Formula  Symmetry  System  Method  Remark  Result  measured
tetragonal Rb₂CaH₄  I4/mmm, #139  -  DFT (r2SCAN)  -  volume 21 Å³ per atom  volume = 21.43 Å³/atom (diffraction)
monoclinic Rb₃CrN₃  C2/m, #12  temperature: 300  Boltzmann equation in PET-OMat, on a structure that the potential relaxed and DFT didn't  -  relative weight of the Wigner coherence term in κ_lat at room temperature (BTE with an ML interatomic potential) 21 %; relative weight of the four-phonon channel in the scattering of phonons that carry heat, from MLIP-based Boltzmann transport at room temperature 15 %; mean free path above which phonons carry half of the heat at room temperature (Boltzmann transport, machine-learned potential) 5.9 nm  -
cubic LiPdAl₂  Fm3̄m, #225  -  DFT (PBEsol)  -  Allen–Dynes logarithmic average frequency 22.4 meV; twice the first moment of the Eliashberg function α²F(ω) 240 meV²  -
Rh6Bi2As3  P-6m2  -  DFT (PBE)  -  heat of formation -0.3 eV/atom  -
monoclinic NiPtP₄  P2₁/c, #14  -  hybrid DFT (HSE06)  -  calculated band gap E_g 0.3 eV  -
hexagonal trilithium niobate  P6₃mc, #186  -  DFT (r2SCAN)  -  ε_inf 3.04; frequency of the lowest Γ-point optical mode 107 cm⁻¹; wavenumber of the highest vibrational mode at the Brillouin zone center with TO–LO splitting 859 cm⁻¹  -
monoclinic naphthalene  P2₁/c, #14  -  r2SCAN+rVV10  -  total magnetic moment per atom 0.0 μB/atom  -
tetragonal BaUO₂F₄  I4̄, #82  -  DFT (r2SCAN)  -  heat of formation -3.6 eV/atom  -
hexagonal NaLi₃Ge₂  P6₃/mmc, #194  -  DFT (r2SCAN)  -  total magnetic moment per atom 0.0 μB/atom  -
monoclinic TiSb₂O₅  C2/c, #15  -  DFT (r2SCAN)  -  heat of formation -2.1 eV/atom  -
MgB4O7  R-3  gap: G0W0  the Bethe-Salpeter equation (on r2SCAN's bands)  -  BSE binding energy of the lowest singlet exciton 1.260 eV; energy of the first bright exciton relative to the lowest singlet exciton 0.000 meV; offset above S_1 of the lowest singlet exciton that is not optically dark 0.000 meV; total oscillator strength of the lowest bright exciton 0.47 per nm³; oscillator strength of the first bright exciton along its strongest polarization direction 0.7 per nm³; singlet–triplet energy gap ΔE_ST 351.0 meV  -
ScNbBeSi  Amm2  -  DFT (r2SCAN)  -  total magnetic moment per atom 0.0 μB/atom  -
cubic Ti₃Te  Pm3̄n, #223  -  r2SCAN+rVV10  -  crystal density 6.51 g/cc; E_hull (compound itself excluded from the hull) 40 meV atom⁻¹; cohesive energy of the solid 4.71 eV/atom; density of states at the Fermi energy 1.21 per eV per atom  -
monoclinic K₂NbVO₆  Cm, #8  -  DFT (r2SCAN)  -  volume 14 Å³ per atom  -
Er2NiGa3  Cm  -  PBEsol, quasi-harmonic to first order  -  linear thermal expansivity α averaged from 300 K to 1000 K using the PBEsol functional 14.0 ×10⁻⁶ K⁻¹; direction-averaged linear CTE at room temperature from PBEsol 13.5 ×10⁻⁶ K⁻¹; mode-averaged Grüneisen parameter at room temperature calculated with the PBEsol functional 1.70; (∂P/∂T)_V at room temperature from PBEsol 3.80 MPa/K  -
Li2CaGeO4  I-42m  temperature: 300  Boltzmann equation in PET-MAD (on a structure that the potential relaxed and DFT didn't)  -  mean free path above which phonons carry half of the heat at room temperature (Boltzmann transport, machine-learned potential) 23.7 nm  -
orthorhombic Al₂SnSb₂  Pnma, #62  -  HSE06+D3  -  calculated band gap E_g 1.2 eV  -
orthorhombic Cs₂Po₂O₅  Amm2, #38  -  hybrid DFT (HSE06)  -  calculated smallest valence-to-conduction band separation at the same k-point 2.14 eV; crystal density 6.20 g/cc; E_hull (compound itself excluded from the hull) 59 meV atom⁻¹  -
monoclinic tellurium(II) chloride  C2, #5  -  r2SCAN+D4  -  heat of formation -0.5 eV/atom  -
tetragonal LaB₂C₂  P4/mbm, #127  -  PBEsol, quasi-harmonic to first order  -  direction-averaged linear CTE at room temperature from PBEsol 5.2 ×10⁻⁶ K⁻¹; linear thermal expansivity α averaged from 300 K to 1000 K using the PBEsol functional 6.5 ×10⁻⁶ K⁻¹; mode-averaged Grüneisen parameter at room temperature calculated with the PBEsol functional 1.12; (∂P/∂T)_V at room temperature from PBEsol 2.39 MPa/K; a-axis thermal expansion coefficient at room temperature (PBEsol) 1.0 ×10⁻⁶ K⁻¹; b-axis coefficient of thermal expansion α_b at room temperature calculated with PBEsol 1.0 ×10⁻⁶ K⁻¹  -
monoclinic BaBeAlI₇  P2₁, #4  -  hybrid DFT (HSE06)  -  calculated band gap E_g 3.7 eV  -
monoclinic MgSnGeO₅  C2/c, #15  -  hybrid DFT (HSE06)  -  calculated band gap E_g 4.4 eV  -
cubic MgNi₂Ga  Fm3̄m, #225  -  DFT (r2SCAN)  -  width of the spectral range with hyperbolic behavior 0.00 eV; CIELAB chroma 19; L* 75; redness (a*) -1; CIE b* 19; minimum plasma frequency over polarization directions 6.72 eV  -
hexagonal LiY₃SiS₇  P6₃, #173  -  hybrid DFT (HSE06)  -  calculated band gap E_g 3.2 eV  -
TbAs  Fm-3m  -  r2SCAN+rVV10  -  heat of formation -1.8 eV/atom  formation enthalpy = -1.63 eV/atom (NaCl structure)
rhombohedral SrNiF₆  R3̄, #148  -  r2SCAN+U  -  volume 12 Å³ per atom  SrNiF6 (R-3m): volume = 12.02 Å³/atom (diffraction)
B2 ScZn  Pm-3m  -  DFT (r2SCAN)  -  rms Fermi velocity 4.69 10⁵ m/s  -
cubic cesium hexaiodotellurate(IV)  Fm3̄m, #225  -  r2SCAN+rVV10 with independent particles and r2SCAN+rVV10's gap, where absorption reaches 1 per μm  by direct transitions alone, 0.34 eV above the indirect gap  photon energy at α = 1 × 10⁴ cm⁻¹ 1.80 eV  -
rhombohedral La₂CoAlO₆  R3̄, #148  temperature: 300  r2SCAN+U  -  lattice thermal conductivity along the most conductive direction at room temperature (BTE, r2SCAN+U) 6.49 W m-1 K-1; average lattice thermal conductivity of the isotopically pure crystal at room temperature (BTE, r2SCAN+U) 5.40 W m-1 K-1; r2SCAN+U BTE 4ph share of heat-carrying phonon scattering at room temperature 12 %; r2SCAN+U BTE phonon MFP at 50% thermal conductivity accumulation at room temperature 3.7 nm  -
cubic Be₄WO₇  F4̄3m, #216  -  strained cells' levels (r2SCAN, without spin-orbit coupling)  -  hole deformation potential 1.6 eV  -
CsCl-type PdAl  -  -  DFT (r2SCAN)  -  heat of formation -0.9 eV/atom  PdAl (phase not stated): formation enthalpy = -39 kcal/mol, or -0.846 eV/atom (298 K)
GaGeP  Pmn21  gap: HSE06, wavelength: 589, thickness: 500  an independent-particle absorption spectrum (r2SCAN, shifted to HSE06's gap)  -  calculated absorption onset offset E_onset − E_g 0.56 eV; index of refraction n for 589 nm light 3.91; birefringence at 589 nm 0.075  -